Simulation summary

compound	space group	system	functional	result	expt.
chalcopyrite AgAlS2	I-42d	-	PBEsol	a 5.627 Å; c-axis lattice parameter 10.45 Å; ρ 3.996 g/cm3; average nearest-neighbor distance ⟨dNN⟩ 2.324 Å; average distance between S and its 4 nearest neighbours 2.386 Å	a = 5.707, c = 10.28 Å (chalcopyrite, 298 K), density = 3.94 g/cm³ (chalcopyrite)
CsRhSe2	R3m	-	r²SCAN	a 3.901 Å; c-axis lattice parameter 23.37 Å; ρ 6.370 g/cm3; average nearest-neighbor distance ⟨dNN⟩ 2.780 Å; smallest interatomic separation 2.542 Å	-
TiZnGa	P-6m2	-	r²SCAN	a 4.199 Å; c-axis lattice parameter 2.959 Å	-
FeSi	Pm-3m	Ge substituting for Fe, 1 in 16	r²SCAN	a 2.754 Å; average of the 8 shortest interatomic distances from the doping site 2.484 Å; ΔV_atom/V_atom 2.943 %	-
Ba2CuO4	I4/mmm	Co_Cu center, on 1 of 5 sublattice sites	r²SCAN	a 4.013 Å; c-axis lattice parameter 12.91 Å; average of the 6 shortest interatomic distances from the doping site 1.881 Å; ΔV_atom/V_atom 0.187 %	-
Heusler MnCo2Ge	-	Ag_Ge center, on 1 of 8 sublattice sites	r²SCAN	a 5.716 Å; average of the 8 shortest interatomic distances from the doping site 2.534 Å; ΔV_atom/V_atom 1.626 %	-
Ti5Ge3	P6_3/mcm	Ru_Ge center, on 1 of 12 sublattice sites	r²SCAN	a 7.543 Å; c-axis lattice parameter 5.206 Å; average of the 11 shortest interatomic distances from the doping site 2.717 Å; ΔV_atom/V_atom 0.009 %	-
YMn4Al8	I4/mmm	Fe_Mn center, 12.5% Fe substitution	r²SCAN	a 8.816 Å; c-axis lattice parameter 5.168 Å; ΔV_atom/V_atom 7.513 %	-
monoclinic ZrO2	P21/c	Lu substituting for Zr, 25% Lu	r²SCAN	a 5.286 Å; unit-cell parameter b 5.237 Å; c-axis lattice parameter 5.343 Å; average of the 7 shortest interatomic distances from the doping site 2.238 Å; ΔV_atom/V_atom 2.835 %	-
BaPtGaSn2	I4mm	Y_Ba center, on 1 of 5 sublattice sites	PBEsol	a 4.709 Å; c-axis lattice parameter 10.84 Å; average of the 17 shortest interatomic distances from the doping site 3.561 Å; ΔV_atom/V_atom -2.152 %	-
KSmPdO3	C2/m	-	PBEsol	a 13.05 Å; unit-cell parameter b 3.891 Å; c-axis lattice parameter 7.331 Å; ρ 6.342 g/cm3; average nearest-neighbor distance ⟨dNN⟩ 2.149 Å; conventional-cell β 104.7 deg	a = 13.101, b = 3.928, c = 7.34 Å (294 K, X-ray diffraction, on the paper's own axes)
FePt2	I4_1/amd	-	r²SCAN	a 3.860 Å; c-axis lattice parameter 23.27 Å; ρ 17.09 g/cm3; average nearest-neighbor distance ⟨dNN⟩ 2.707 Å; smallest interatomic separation 2.693 Å	-